Computed values

Q: What does DFT-PBEsol give for Ba2ZnO3 in Immm?
A: The mean atomic volume is 16.6 Å³/atom.
In experiments on Ba2ZnO3 (C2/c), the volume is 17.36 Å³/atom (diffraction).

Task: estimate the vdW-DF2 result for Mg2LaZn2 in I4/mmm, no. 139 (-3% biaxial strain in the (110) plane, other dimensions held).
Answer: D(E) averaged from about 0.2 eV below to about 0.2 eV above E_F 0.909 states/eV per atom, E_strain 16.13 meV/atom and mean in-plane stress σ_∥ (positive = tensile) -3.919 GPa

Q: What does r2SCAN+D4 give for CaThI4Br2 in C2, no. 5 (remark: doubtful)?
A: The hole conductivity effective mass (directional harmonic mean) is 1.375 m0.

Task: estimate the DFT (LDA) result for Cu2GeS2Se in Imm2, no. 44.
Answer: formation energy -0.33 eV/atom

Q: What does DFT-r2SCAN give for MgCdZn3S5 in R3m, no. 160?
A: The a-axis lattice constant is 3.904 Å, the unit cell dimension c is 48.33 Å, the ρ_calc is 3.851 g/cm^3 and the avg. NN distance r_NN is 2.371 Å.

Q: What does DFT-HSE06 give for Ti2Sn in I4/mmm (+1.2% shear strain between [001] and [100])?
A: The D(E) averaged from about 0.2 eV below to about 0.2 eV above E_F is 0.785 states/eV per atom, the average band velocity magnitude at E_F is 2.228 10⁵ m/s, the E_strain is 0.737 meV/atom and the shear stress τ is 1.104 GPa.

Task: estimate the DFT-r2SCAN result for Na2SrSnS4 in I-42m.
Answer: ρ_calc 3.401 g/cm^3, avg. NN distance r_NN 2.612 Å, a-axis lattice constant 7.107 Å, unit cell dimension c 7.358 Å and average distance from the Na site to its 14 nearest neighbors 3.359 Å
Measurements on Na2SrSnS4 (trigonal, R3c) find a density of 3.248 g/cm³ (calculated from X-ray cell).

Q: What does DFT (LDA) give for Sc2GeS in R-3m?
A: The lowest zone-centre optic mode frequency (negative when imaginary) is 199.0 cm⁻¹.

Task: estimate the DFT-PBEsol result for HfSiC2 in Cm, no. 8.
Answer: m_e* 0.39 m0

Task: estimate the PET-OMat-S+D3(BJ) (machine-learned potential) result for Ga2NP in P3m1, no. 156 (on the lattice of Ga2NAs).
Answer: lowest zone-centre optic mode frequency (negative when imaginary) 67.96 cm⁻¹

Q: What does DFT-PBEsol give for MgH2CdO2Cl2 in P3m1, no. 156?
A: The bulk modulus B is 42 GPa.

Task: estimate the DFT-HSE06 result for LiAuO2 in C2/m, no. 12.
Answer: mean atomic volume 11.4 Å³/atom

Q: What does DFT-r2SCAN give for La2CrMoO8 in C2, no. 5 (+2% uniaxial strain along [001])?
A: The maximum spin magnetic moment on a single atom is 1.611 μ_B.

Task: estimate the r2SCAN+D3(BJ) result for Pb2NH in P-3m1, no. 164.
Answer: formation energy 0.49 eV/atom

Q: What does HISS give for Sn5Ge2Si3 in Imm2 (-0.8% biaxial strain in the (100) plane)?
A: The E_strain is 1.634 meV/atom and the mean in-plane stress σ_∥ (positive = tensile) is -1.210 GPa.

Q: What does DFT-r2SCAN give for WVC in P-3m1, no. 164?
A: The formation energy is -0.36 eV/atom.